Computed values

K₃AgO [Pm3̄m, no. 221]
functional: HSE06
calculated band-gap energy: 1.42 eV

Y₂CoGe₂ [C2/m, no. 12]
functional: PBE
calculated band-gap energy: 0.00 eV

KIrIn₅ [P4/mmm, no. 123]
functional: r2SCAN
calculated band-gap energy: 0.00 eV

Mn₂SiO₄ [Pc, no. 7]
functional: r2SCAN
calculated band-gap energy: 2.14 eV

Rb2GaCrCl6 [Fm-3m]
functional: r2SCAN+U
calculated band-gap energy: 1.43 eV

Cs₂PbSeBr₆ [I4/m, no. 87]
functional: HSE06
calculated band-gap energy: 1.74 eV

CsAsF6 [R-3]
functional: DD-r2SCANH with spin-orbit coupling
calculated band-gap energy: 12.35 eV

Mg₂TiO₄ [Imma, no. 74]
functional: DD-r2SCANH
calculated band-gap energy: 6.43 eV

MgP₄ [P2₁/c, no. 14]
functional: evGW0
calculated band-gap energy: 1.55 eV

Tl₂ZrBr₆ [P4/mnc, no. 128]
functional: HSE06
calculated band-gap energy: 3.55 eV

KNaAu₂S₄ [C2/m, no. 12]
functional: HSE06
calculated band-gap energy: 1.40 eV

ZnWO₄ [Cmcm, no. 63]
functional: PBE
calculated band-gap energy: 4.01 eV

CsMn2AsPo [Cmcm]
functional: r2SCAN+rVV10
calculated band-gap energy: 1.33 eV

Sr₃La₂Mn₂O₉ [I4mm, no. 107]
functional: r2SCAN+U
calculated band-gap energy: 0.00 eV

Sr₂Ru₃O₁₀ [C2/m, no. 12]
functional: r2SCAN
calculated band-gap energy: 0.29 eV

Li₂NiGeO₄ [Imma, no. 74]
functional: r2SCAN
calculated band-gap energy: 2.44 eV

Bi2(PO4)Cl3 [P21/m]
functional: HSE06
calculated band-gap energy: 3.65 eV

Ca3Cu2O4F2 [I4/mmm]
functional: r2SCAN
calculated band-gap energy: 0.27 eV

TlRhZrS₄ [C2/c, no. 15]
functional: r2SCAN+rVV10
calculated band-gap energy: 0.81 eV

BaZn₂P₂ [Pnma, no. 62]
functional: DD-RSH-CAM with spin-orbit coupling
calculated band-gap energy: 0.94 eV

O'3-NaNiO2 [C2/m]
functional: HSE06+D3
calculated band-gap energy: 2.08 eV

CsCaI2Cl [P4/mmm]
functional: HSE06
calculated band-gap energy: 4.99 eV

CrBe2 [P63/mmc]
functional: PBE
calculated band-gap energy: 0.18 eV

CuCrF₆ [P3̄1c, no. 163]
functional: r2SCAN+U
calculated band-gap energy: 0.35 eV

Li4Ca2MgSi2N6 [C2/m]
functional: r2SCAN
calculated band-gap energy: 3.80 eV

CaCu₂S₂ [Pnnm, no. 58]
functional: HSE06
calculated band-gap energy: 1.60 eV

KTlRuCl4 [I4mm]
functional: r2SCAN+rVV10
calculated band-gap energy: 0.00 eV

KSbO₂ [C2/c, no. 15]
functional: HSE06
calculated band-gap energy: 2.92 eV

EuI2 [Pnma]
functional: r2SCAN
calculated band-gap energy: 1.41 eV

double perovskite LiPr₂IrO₆
functional: PBE
remark: 4f levels left out
calculated band-gap energy: 0.00 eV

Ga3AlO6 [Cm]
functional: r2SCANh
calculated band-gap energy: 4.47 eV
experimental value: Al0.5Ga1.5O3 (alloy, monoclinic beta, C2/m): band gap 5.15 eV (film, XPS energy loss onset)

Cu₃ScS₃ [P3̄1m, no. 162]
functional: HSE06
calculated band-gap energy: 1.99 eV
experimental value: Cu3ScS3 (trigonal, P-3): band gap 1.86 eV (thermal gap from conductivity)